DFT results

Task: estimate the DFT (PBE) result for ordered Ge1.5Si1.5N4 in #5 (-1% (100) biaxial strain).
Answer: calculated minimum direct band gap 3.157 eV

Task: estimate the DFT-LDA result for YTaBr7Cl in P1 (+2.4% biaxial strain in the (100) plane, other dimensions held).
Answer: average electron effective mass 1.41 mₑ

Task: estimate the SevenNet-l3i5 (machine-learned potential) result for Ba3Si6N4O9 in P3 (+1.5% biaxial strain in the (0001) plane).
Answer: cell volume per atom 14.8 Å3/atom

Q: What does DFT (PBE) give for CuPb4Se4S4 in #160?
A: The lattice parameter a is 8.018 angstrom, the c lattice constant is 19.36 angstrom, the mass density is 6.177 g/cc, the mean NN distance is 2.594 angstrom, the minimum first-shell coordination distance d_min of Se is 2.462 angstrom and the distance from Se to its farthest first-shell neighbor is 2.839 angstrom.

Task: estimate the DFT-LDA result for CdCl2-type NiCl2 in R-3m.
Answer: softest optical mode frequency at q = 0 (negative if unstable) 185.8 1/cm

Task: estimate the LAK result for KScNb2O6 in #38.
Answer: N(E) within ~0.2 eV of EF 0.336 states/eV per atom

Q: What does MACE-MPA-0 (machine-learned potential) give for InGa2AlO6 in #8?
A: The K0 is 142 GPa.

Q: What does DFT-LDA give for Pb3ZrTi2O9 in #99 (+1% strain along [001], no Poisson relaxation)?
A: The average electron effective mass is 0.78 mₑ.

Task: estimate the r2SCAN meta-GGA result for Sr2ZrHfO6 in #38 (remark: doubtful).
Answer: directional harmonic mean hole mass ⟨1/mh*⟩⁻¹ 1.373 mₑ

Q: What does PET-OMat-S (machine-learned potential) give for RuNiAl2 in #123 (remark: without LO-TO splitting)?
A: The highest phonon wavenumber at q = 0 (without LO–TO splitting) is 379 1/cm.

Q: What does DFT (PBEsol) give for ordered Cd0.25Zn0.75S in #156 (uniaxial strain ∥ [1-100]: -1.2%)?
A: The strain averaged over the two transverse directions is 0.371 %.

Task: estimate the DFT (PBEsol) result for LiCuIBr in #156.
Answer: elastic tensor component C33 38.26 GPa and elastic tensor component C44 6.10 GPa

Q: What does DFT (PBE) give for FeCo7 in #35 (uniaxial strain ∥ [010]: +1%)?
A: The N(E) within ~0.2 eV of EF is 0.895 states/eV per atom, the electron spin polarization in an energy window around EF is -66.48 %, the maximum spin magnetic moment on a single atom is 2.564 μ_B, the strain energy per atom is 1.127 meV per atom and the σ (uniaxial, tension positive) is 3.252 GPa.

Task: estimate the DFT (PBE) result for TiNbVN3 in #44 (uniaxial strain ∥ [100]: +1.5%).
Answer: lattice parameter a 3.050 angstrom, cell length b 4.280 angstrom, c lattice constant 9.049 angstrom, mass density 6.572 g/cc, mean NN distance 2.108 angstrom and minimum first-shell coordination distance d_min of Nb 2.141 angstrom

Q: What does PBE+D3(BJ) give for In3P2Sb in #156?
A: The cell volume per atom is 28.4 Å3/atom.

Q: What does PBE+D3(BJ) give for Se in #152 (biaxially strained by +3% in the (0001) plane, cell otherwise fixed) (remark: doubtful)?
A: The direction-averaged optical dielectric constant is 16.76.
Experiment gives unstrained Se (trigonal, P3121) an electronic permittivity of 12 (along c, far-infrared reflectivity).

Task: estimate the PW91 result for ZrWMo in #74 (+1% (001) biaxial strain).
Answer: calculated electronic band gap 0.00 eV

Q: What does DFT (PBE) give for a sheet of VSeTe (in-plane uniaxial ε = +1.5%, ⊥ shortest lattice translation)?
A: The N(E) within ~0.2 eV of EF is 0.295 states/eV per atom, the electron spin polarization in an energy window around EF is -19.98 % and the maximum spin magnetic moment on a single atom is 0.872 μ_B.

Task: estimate the DFT (PBEsol) result for NbHf3O8 in #21 (uniaxial strain ∥ [100]: +1.6%).
Answer: N(E) within ~0.4 eV of EF 0.327 states/eV per atom, strain energy per atom 1.080 meV per atom and σ (uniaxial, tension positive) 1.768 GPa

Q: What does PET-MAD-S 1.6 (machine-learned potential) give for WCrO6 in #129?
A: The Hill shear modulus is 46.20 GPa, the modulus of elasticity (Hill average) is 109.4 GPa, the elastic tensor component C11 is 262.2 GPa, the elastic tensor component C12 is 101.1 GPa, the elastic tensor component C13 is 36.16 GPa and the elastic tensor component C33 is 18.91 GPa.

Q: What does PET-OMat-S (machine-learned potential) give for Cu5FeSe6 in #156 (+3% (0001) biaxial strain)?
A: The cell volume per atom is 20.8 Å3/atom.

Task: estimate the DFT (PBEsol) result for GaP in #166 (at 8 GPa).
Answer: cell volume per atom 19.0 Å3/atom
Experimentally, GaP (F-43m) at ambient pressure has a volume of 20.24 Å³/atom (diffraction).

Q: What does rSCAN give for diamond-cubic Ge in Fd-3m?
A: The K0 is 72 GPa.
Experiment gives it a bulk modulus of 77.2 GPa (diamond, 298 K).

Task: estimate the PET-MAD-S 1.6+D3(BJ) (machine-learned potential) result for layered perovskite Sr2TiO4 (-0.75% (100) biaxial strain).
Answer: cell volume per atom 13.3 Å3/atom
In the lab, unstrained Sr2TiO4 (I4/mmm) shows a volume of 13.58 Å³/atom (diffraction).